rock-salt SnSe was studied in rev-vdW-DF2, where its calculated E_LUMO − E_HOMO equals 0.000 eV.

a SrCaNF(11-20) slab (space group R3m, No. 160) (5.4 Å film) was studied in DFT-HSE06, where its γ_surf equals 1.1 J m⁻².

V3FeN (space group Cmcm, No. 63) was studied in DFT-PBEsol, where its Debye characteristic temperature from elastic data equals 554.4 K.

a VNi(001) slab (space group P4/nmm, No. 129) (10.8 Å film) was studied in DFT-PBEsol, where its magnetization M equals 0.4 Bohr magnetons per atom.

ordered Ta0.75Nb0.25C (space group R-3m, No. 166) was studied in HSE12, where its mean density of states in a window of roughly ±0.4 eV centred on EF equals 0.248 states/eV per atom.

Within r2SCAN-L, TaCo2Cu (space group Fm-3m, No. 225) is found to have a mean density of states in a window of roughly ±0.4 eV centred on EF of 0.492 states/eV per atom.

Within B1WC, a selenium-for-tellurium substitution (next to 2 Cd and 2 Mg) in ordered Mg0.75Cd0.25Te (space group P-4m2, No. 115) (1 in 16) is found to have a calculated width of the largest electronic gap close to EF of 2.644 eV and a calculated E_LUMO − E_HOMO of 2.644 eV. Measurements on Mg0.75Cd0.25Te (alloy, F-43m) find a band gap of 2.8 eV (film).

A zinc-for-tin substitution (site 1 of 2) in CrPd12Sn3 (space group P4/mmm, No. 123) (1 in 6) was studied in DFT-PBEsol, where its mean density of states in a window of roughly ±0.4 eV centred on EF equals 0.731 states/eV per atom, its spin polarization P close to the Fermi level equals 27.78 %, its total magnetization of the cell equals 4.973 Bohr magnetons and its maximum atom-resolved spin moment equals 2.732 Bohr magnetons.

Within DFT-r2SCAN, a CaInF6(001) slab (space group Fm-3m, No. 225) (12.9 Å film) is found to have a calculated bandgap energy of 0.0 eV.

Within HSE03, a La3FeC3(110) slab (space group Cmcm, No. 63) (13.4 Å film) is found to have a magnetization M of 0.2 Bohr magnetons per atom.

Within r2SCAN+SOC, the (001) surface of AmI2 (space group P21/c) (7.6 Å film) (remark: doubtful: it includes the strain energy of another functional's geometry) is found to have a γ_surf of 0.3 J m⁻².

a CoPd(10-11) slab (space group R-3m, No. 166) (9.1 Å film) was studied in DFT-r2SCAN, where its calculated bandgap energy equals 0.0 eV. When bulk Pd0.5Co0.5 (alloy) is measured, the band gap is 0 eV (metallic, no gap).

A (001) film of RbAgS3 (about 10 Å thick (on the ordered crystal's own axes), with Se for the outermost S) was studied in DFT-r2SCAN, where its EA equals 3.2 eV.

A tin-for-silicon substitution in SiN2 (space group Pa-3, No. 205) (1 in 16) was studied in DFT-HSE06, where its lattice parameter a equals 4.464 Å, its mean dopant–neighbour distance over the 6 closest atoms equals 2.064 Å and its atomic volume change ΔΩ/Ω0 equals 2.921 %.

A sheet of SiBiTe3 (space group P-31m, No. 162) (2 layers) was studied in HSE06+D3, where its conduction-band effective mass equals 0.13 m_e.

Within DFT-HSE06, an iodine-for-selenium substitution (next to 1 Hg and 3 Mg) in ordered Mg0.5Hg0.5Se (space group Pmn21, No. 31) (1 in 16) is found to have a calculated width of the largest electronic gap close to EF of 1.108 eV and a calculated E_LUMO − E_HOMO of 0.000 eV.

Sn5CdTe5Se (space group Cm, No. 8) was studied in DFT-PBEsol, where its calculated bandgap energy equals 0.0 eV.

Ta3Cr (space group P4/mmm) was studied in DFT-r2SCAN, where its mean density of states in a window of roughly ±0.4 eV centred on EF equals 1.127 states/eV per atom, its G_VRH equals 31.89 GPa, its VRH-averaged elastic modulus E equals 91.05 GPa, its elastic modulus C11 equals 281.8 GPa, its elastic modulus C12 equals 194.7 GPa and its elastic modulus C13 equals 169.6 GPa.

Se substituting for Te (site 3 of 4) in Mo3VTe8 (space group P-6m2) (1 in 24) was studied in DFT-r2SCAN (remark: doubtful: it includes the strain energy of another functional's geometry), where its substitution energy E_sub equals -0.6 eV.

Within PET-OMAD-S (machine-learned potential), PtPd8 (space group I4/mmm, No. 139) is found to have an elastic modulus C44 of 68.25 GPa, a Poisson's ratio (Voigt–Reuss–Hill average) of 0.411, a speed of sound (longitudinal, polycrystalline) of 4.486 km/s, a speed of sound (shear waves, polycrystal) of 1.743 km/s and a Debye characteristic temperature from elastic data of 240.9 K.

A neutral scandium-site vacancy (14-fold site) in Sc4O (space group Pm-3m, No. 221) (35-atom cell) was studied in r2SCAN+D3(BJ)-ATM, where its mean density of states in a window of roughly ±0.4 eV centred on EF equals 1.268 states/eV per atom.

CoPt3Cu4 (space group P-1, No. 2) was studied in DFT-HSE06, where its mean density of states in a window of roughly ±0.4 eV centred on EF equals 0.256 states/eV per atom, its spin polarization P close to the Fermi level equals -5.72 % and its maximum atom-resolved spin moment equals 2.360 Bohr magnetons.

A niobium-for-tantalum substitution in Ta3Cu (space group Pm-3n, No. 223) (1 in 24) was studied in DFT-r2SCAN, where its substitution energy E_sub equals -0.1 eV.

A sheet of NiO2 (space group P63mc, No. 186) (4 layers) was studied in r2SCAN+rVV10, where its reciprocal of the direction-averaged inverse hole effective mass equals 2.784 m_e.

Within DFT-PBEsol, neutral antisite nickel on the gallium sublattice in FeCoNiGa (space group I-4m2, No. 119) (32-atom cell, from the pure elements) is found to have a formation enthalpy of 0.8 eV.

a HgSe(100) slab (space group Pmmn, No. 59) (8.7 Å film) was studied in DFT-HSE06, where its calculated Eg (direct) equals 1.382 eV. When bulk HgSe (F-43m) is measured, the band gap is 0.0 eV (zero-gap material).

Within RS-DDH, neutral antisite magnesium on the zinc sublattice in ordered Mg0.75Zn0.25O (space group Imm2, No. 44) (32-atom cell) is found to have a calculated width of the largest electronic gap close to EF of 5.687 eV and a calculated E_LUMO − E_HOMO of 5.687 eV.

Within OFR2, a neutral Pt interstitial in CaLa2Pt2 (space group P4/mbm) (30-atom cell, from the pure elements) (remark: doubtful: it includes the strain energy of another functional's geometry) is found to have a formation enthalpy of -0.5 eV.

Within revTPSS, WS2O (space group Cmme) is found to have a calculated bandgap energy of 0.0 eV.

Within BEEF-vdW, an ordered In0.8Al0.2P0.6Sb0.4(100) slab (space group I-4m2, No. 119) (6.4 Å film) is found to have an EA of 4.7 eV.

Within MACE-MPA-0 (machine-learned potential), ordered TaPtSi0.75Ge0.25 (space group Cm, No. 8) is found to have an atomic volume of 16 Å³ per atom.

Within DFT-HSE06, W2Nb2V3CrC6 (space group Pm, No. 6) is found to have an E_f of -0.3 eV/atom.